PBE+D3 predicts that orthorhombic ZnCdTe$_{2}$ [Pmn2$_{1}$] has an atomic volume of 31.2 A^3/atom.
r²SCAN predicts that monoclinic GeTiO$_{4}$ [P2$_{1}$/c] has an atomic volume of 9.9 A^3/atom.
GGA-PBEsol gives orthorhombic PbHg$_{2}$Se$_{2}$Te [Immm] an atomic volume of 26.3 A^3/atom.
r2SCAN+rVV10 predicts that HfTiS4 [P3m1] has an atomic volume of 21.1 A^3/atom.
PET-OMat-S (machine-learned potential) gives orthorhombic AlScYN$_{3}$ [Imm2] an atomic volume of 11.8 A^3/atom.
optB88-vdW predicts that antifluorite Na$_{2}$O has an atomic volume of 14.0 A^3/atom. Measurements on it find a volume of 14.25 Å³/atom (diffraction).
r²SCAN predicts that Ga6O [R-3m] has an atomic volume of 20.5 A^3/atom.
MACE-MPA-0+D3(BJ) (machine-learned potential) predicts that W2S3Se [P3m1] (+2.4% biaxial strain in the (0001) plane) has an atomic volume of 19.2 A^3/atom.